At the MS2 level, AlRe2V (F-43m, #216) shows a density of states N(E) averaged over approximately E_F ± 0.4 eV of 0.887 states/eV per atom and a ΔE_mix vs. Fm-3m AlRe3 and Fm-3m AlV3 of -77.74 meV/atom. At the PET-OMat-S (machine-learned potential) level, rhenium at the molybdenum position in C15 HfMo2 (sublattice concentration 1/16) shows a ΔE_sub of -0.50 eV. According to r2SCAN meta-GGA, the (11-20) facet of ilmenite CdO3Sn (11.0 Å slab) has an average distance from each atom to its closest neighbor of 2.065 angstrom, a film thickness measured between the outermost atomic centers of 10.08 angstrom and a minimum nearest-neighbour distance of 1.986 angstrom. According to DFT (PBE), the (100) facet of AsIn2Sb (P-4m2, #115) (6.8 Å slab) has an E_surf of 0.41 J/m^2. According to SevenNet-0 (machine-learned potential), InO6Ti3 (R3, #146) has an incompressibility of 107 GPa. According to HSE06@PBE, an ultrathin sheet of GaInSeTe (Cm, #8) (1 layer thick) has a calculated band gap of 1.81 eV. According to DFT-LDA, a neutral vacancy on the tin sublattice (4-fold site) in C2Ge3Si3Sn2 (Cm, #8) (30-atom host supercell, chemical potentials taken from the elemental phases) has a defect formation energy of -0.70 eV. According to DFT (PBEsol), arsenic at the silicon position (next to 2 Ge and 2 Si) in GeSi3 (P-4m2, #115) (sublattice concentration 1/24) has a ΔE_sub of 0.43 eV. At the DFT (PBEsol) level, the (11-20) facet of Al2CO (P-6m2, #187) (5.2 Å slab) shows an electron affinity of 3.11 eV. According to PBE+D3(BJ), Ruddlesden-Popper Ba2PbO4 (I4/mmm) (remark: doubtful: it includes the strain energy of another functional's geometry) has a formation energy of -2.07 eV atom⁻¹. According to DFT (PBEsol), ScCu2InO4 (C2/m) has a CBM effective mass of 0.51 m_0. According to DFT (PBE), B2 ClK (Pm-3m, #221) has an atomic volume of 28.1 Å³/atom. When ClK (Fm-3m) is measured, the volume is 31.15 Å³/atom (diffraction). At the DFT (PBE) level, the (100) facet of LaPd2Sb2 (P4/nmm, #129) (9.4 Å slab) shows an average distance from each atom to its closest neighbor of 2.758 angstrom, a film thickness measured between the outermost atomic centers of 7.672 angstrom and a minimum nearest-neighbour distance of 2.608 angstrom. At the DFT (PBEsol) level, iron at the platinum position in half-Heusler PtSbSc (sublattice concentration 1/8) (remark: doubtful) shows a total magnetization of the cell of 0.295 Bohr magnetons and a maximum local spin moment of 0.204 Bohr magnetons. At the DFT (PBE) level, Cd2HgS5Zn2 (Cm, #8) shows a mean S–neighbor distance (4 nearest neighbors) of 2.492 angstrom. At the DFT-LDA level, the (010) facet of Mg4Se3Te (Cm, #8) (4.3 Å slab) shows an electron affinity of 3.30 eV. According to DFT (PBEsol), the (010) facet of NbP2Ta (Pmm2, #25) (11.6 Å slab) has a calculated band gap of 0.00 eV. According to DFT (PBE), gallium at the magnesium position in MgMnTe2 (P-4m2, #115) (sublattice concentration 1/8) has a ΔE_sub of 1.57 eV. According to PET-MAD-S 1.6 (machine-learned potential), indium at the aluminum position in Al2O4Zn spinel (Fd-3m, #227) (sublattice concentration 1/8) has a ΔE_sub of 4.58 eV. According to DFT (PBEsol), boron at the carbon position (next to 6 Nb) in C5Nb2Ta3 (R-3m, #166) (B doping level: 20%) has a unit-cell parameter a of 3.161 angstrom, a c-axis lattice parameter of 38.73 angstrom, a ⟨d⟩ from the doped site to its 6 NNs of 2.263 angstrom and a ΔV/V (per-atom volumes) of 1.700 %. At the DFT (PBE) level, BiSbSeTe2 (Cm, #8) (remark: doubtful: it includes the strain energy of another functional's geometry) shows a formation energy of -0.21 eV atom⁻¹. At the DFT (PBEsol) level, the (11-20) facet of CGeSi2 (R3m, #160) (5.1 Å slab) shows a density of states N(E) averaged over approximately E_F ± 0.2 eV of 0.328 states/eV per atom. According to DFT (PBE), calcium at the sodium position in LaNaO2 (I4_1/amd, #141) (sublattice concentration 1/8) has a unit-cell parameter a of 4.832 angstrom, a c-axis lattice parameter of 11.65 angstrom, a ⟨d⟩ from the doped site to its 4 NNs of 2.335 angstrom and a ΔV/V (per-atom volumes) of 1.618 %. At the SevenNet-l3i5+D3(BJ) (machine-learned potential) level, a neutral molybdenum-on-tungsten antisite (next to 4 S and 2 Se) in MoS2Se2W (Pm, #6) (24-atom host supercell, chemical potentials taken from the elemental phases) shows a defect formation energy of -0.21 eV. According to HSE03, bismuth at the tin position in a sheet of Se2Sn (Bi doping level: 14.3%) has a calculated largest E_g near the Fermi energy of 0.942 eV, a calculated energy separation between the highest filled and lowest empty states of 0.215 eV, a total magnetization of the cell of 1 Bohr magnetons and a maximum local spin moment of 0.089 Bohr magnetons. At the DFT (PBE) level, the (001) facet of AgCuF4 (P2_1/c, #14) (11.4 Å slab) shows an E_vac − E_F of 6.93 eV. According to HSE06@PBE, the (010) facet of Al4AsGaSb4 (P1, #1) (4.3 Å slab) has a calculated min. direct gap of 2.084 eV. According to DFT (PBE), the (100) surface of InGaN2 (Pmn21) (10.2 Å film) has an average distance from each atom to its closest neighbor of 1.979 angstrom, a film thickness measured between the outermost atomic centers of 8.849 angstrom and a minimum nearest-neighbour distance of 1.855 angstrom. At the DFT (PBEsol) level, HfN4Sr2Zr (C2/m, #12) (remark: doubtful: the gap is so narrow that the bands may be inverted) shows a direction-averaged hole mass m_h (harmonic mean) of 0.396 m_0. According to PET-OMAD-S (machine-learned potential), Pb3SSe2 (Immm, #71) has an atomic volume of 27.5 Å³/atom. At the HSE06@PBE level, the (11-20) surface of Rb2PdC2 (P-3m1) (8.0 Å film) shows a calculated band gap of 1.80 eV. As measured, Rb2PdC2 (P-3m1) has an optical gap of 2.77 eV (at the absorption edge's inflection point, at an unstated temperature, by diffuse reflectance, on a powder). At the r2SCAN+rVV10 level, an ultrathin sheet of MoO3 shows an electron affinity of 6.90 eV.